First-principles data

delafossite AgTaN2 by DFT-HSE06 → computed smallest direct band-gap energy E_g,dir 2.17 eV, computed band gap including spin-orbit coupling 1.73 eV, mass density 9.79 g/cm3, decomposition energy ΔE_d (compound minus competing phases) 261 meV atom⁻¹
MoO3 (No. 40) by r2SCAN+U → average volume per atom 16 Å^3/atom [experiment: MoO3 (Pnma): volume = 12.68 Å³/atom (293 K, diffraction)]
SnB12Cl12 (No. 8) by DFT-r2SCAN → mass density 2.10 g/cm3, atomisation energy per atom 4.56 eV/atom
CsHgGaTe3 (No. 15) by r2SCAN+rVV10 → formation energy per atom -0.6 eV/atom
MgNb2N3 (No. 194) by Meep, on r2SCAN → 248 nm extinction ratio as a wire-grid polarizer 44.6 dB, WGP transmittance at 248 nm 40 %
Q-phase NaNbO3 by DFT-r2SCAN → incompressibility 98 GPa [experiment: NaNbO3 (Pbcm): bulk modulus = 157.5 GPa (298 K)]
LaTa3O9 (Pnma) by Boltzmann equation in the hybrid HSE06 → proportion of lattice thermal conductivity due to interband phonon tunnelling at 300 K (Boltzmann transport, HSE06) 24.00 %, mean ratio of phonon linewidth to phonon frequency at 300 K from the Boltzmann equation with HSE06 force constants 2.70 %
MgPd3B (No. 140) by DFT-r2SCAN → average volume per atom 14 Å^3/atom
Sc2AlSi2 (No. 71) by DFT-r2SCAN → magnetic moment per atom 0.0 Bohr magnetons per atom
Al8Hf3N12 (P31m) by DFT-r2SCAN → magnetic moment per atom 0.0 Bohr magnetons per atom
BaAg8 (No. 127) by DFT-r2SCAN → formation energy per atom 0.0 eV/atom
spinel Cu2GeO4 by r2SCAN+U (remark: without scattering by spins) → lattice thermal conductivity along the a axis at 300 K from the Boltzmann transport equation with r2SCAN+U 25.70 W/mK, b-axis lattice thermal conductivity κ_l at T = 300 K from Boltzmann transport theory at the r²SCAN+U level 25.70 W/mK, phonon thermal conductivity in the c direction at 300 K from the BTE with r2SCAN+U force constants 6.62 W/mK, lattice thermal conductivity along the most conductive direction at 300 K (BTE, r2SCAN+U) 25.70 W/mK, r2SCAN+U BTE mean phonon thermal conductivity at 300 K neglecting phonon-isotope scattering 19.69 W/mK
CoFe2S3 (No. 59) by DFT-r2SCAN → magnetic moment per atom 0.0 Bohr magnetons per atom
(10-10) NaTiS2 surface (No. 194) by DFT-r2SCAN → surface energy σ 0.4 J/m^2
SnBi3 (No. 229) by r2SCAN+rVV10 → magnetic moment per atom 0.0 Bohr magnetons per atom
SrCdSn2O6 (No. 2) by DFT-HSE06 → formation energy per atom -1.8 eV/atom
Si7Se12S2 (No. 72) by DFT-HSE06 → magnetic moment per atom 0.0 Bohr magnetons per atom
BaTiF6 (R-3m) by r2SCAN+rVV10 → formation energy per atom -4.0 eV/atom
LaGaSnO5 (No. 55), wavelength: 193, thickness: 1200, diameter: 40, bias: 3, gap: HSE06, bands: semilocal by HSE06, with r2SCAN's spin-orbit correction → computed energy gap of the photodiode's absorbing layer 4.36 eV
Mo4ReN3 (No. 156) by DFT-r2SCAN → incompressibility 355 GPa
δ-LiAlO2 by HSE06, on the structure from r2SCAN → HSE06 electronic dielectric constant 2.99
Pt2AuO6 (No. 58) by DFT-r2SCAN → computed energy band gap 0.1 eV
BeTiGeO5 (No. 62) by DFT-r2SCAN → static relative permittivity 22
KYO2 (No. 166), window: 120 400 by DFT-PBEsol → phonon frequency ω of the strongest Raman-active mode with 120 < ω < 400 cm⁻¹ 352 1/cm, absolute Raman efficiency of the dominant line in the 120–400 cm⁻¹ window 78.6 10⁻⁹ per cm and steradian, total Raman dS/dΩ (non-LO modes, 120–400 cm⁻¹) 78.6 10⁻⁹ per cm and steradian, integrated intensity of the strongest Raman peak between 120 and 400 cm⁻¹ relative to the whole spectrum 89 %, maximum phonon frequency ω_max at the Gamma point (no NAC) 470 1/cm